Calculated properties

Compound & Space group & System & Method & Remark & Computed electronic band gap [eV] & expt. \\
\hline
hexagonal HfPd₂Al & P6₃/mmc & - & HSE06 & - & 0.0 & HfPd2Al (L2_1, Fm-3m): band gap = 0 eV (a metal, no gap) \\
Ga4PAsSb2 & Pmm2 & on the lattice of In4PAsSb2 & mTASK & - & 0.0 & - \\
D022 TaPt₃ & I4/mmm & - & LDA & - & 0.0 & - \\
MnCuSe2 & P-4m2 & - & HSEsol & - & 0.0 & - \\
Ca5Se4Te & I4/m & -1% biaxial strain in the (001) plane & WC & - & 1.7 & - \\
trigonal Sc₃Te₂Se & P3̄m1 & -1.5% uniaxial strain along [0001] & PBEsol & - & 0.0 & - \\
monoclinic ZrSnO₄ & P2₁/c & - & TM & - & 2.7 & - \\
ZnV2O6 & Amm2 & - & HSE06 & - & 3.4 & ZnV2O6 (C2/m): band gap = 2.09 eV (powder, diffuse reflectance) \\
trigonal H₂AsPZrO₆ & P3 & - & HSE06+D3 & - & 6.7 & - \\
rhombohedral Cu₃VS₃Se & R3m & - & GW (G₀W₀@r2SCAN) & - & 2.0 & - \\
NbS & P-6m2 & - & PBEsol+DMFT & - & 0.0 & - \\
monoclinic Ni₃PdAg & C2/c & - & PBEsol & doubtful: it relaxed to a cell whose proportions differ from the given one's by over 8% & 0.0 & - \\
orthorhombic Pb₄GeSn₃ & Amm2 & -2.4% biaxial strain in the (010) plane, other dimensions held & r2SCAN & - & 0.0 & - \\
tetragonal scheelite BiVO4 & I41/a & - & WC & - & 2.0 & - \\
4H-SnS₂ & P6₃mc & - & DD-PBE0 & - & 2.2 & band gap = 2.22 eV (4-layer polytype, optical absorption) \\
hexagonal Rb₂Ag₂SeTe & P6̄m2 & on the lattice of K2Ag2SeTe & HSE06 & - & 1.0 & - \\
cubic Pb₅Si₃ & P4̄3m & - & HSE06 & - & 0.0 & - \\
trigonal Hf₂Sn₃S₁₀ & P3̄m1 & - & vdW-DF3-opt1 & - & 0.9 & - \\
In2GaAlSb4 & Amm2 & - & r2SCAN+D3(BJ)-ATM & - & 0.3 & - \\
trigonal Cd₂SiO₄ & P3̄m1 & on the lattice of Zn2SiO4 & HSE06 & - & 4.0 & - \\
hexagonal MnCoGe & P6₃/mmc & +0.8% biaxial strain in the (10-10) plane & PBEsol & - & 0.0 & - \\
orthorhombic Sn₃Si₆C & Imm2 & +3% biaxial strain in the (001) plane & AM05 & - & 0.0 & - \\
trigonal CaMg₂AsP & P3m1 & 1 + 1 superlattice & M11 & - & 6.2 & - \\
Ga3AlSb4 & Amm2 & -1.2% uniaxial strain along [001] & HSE06 & - & 0.8 & - \\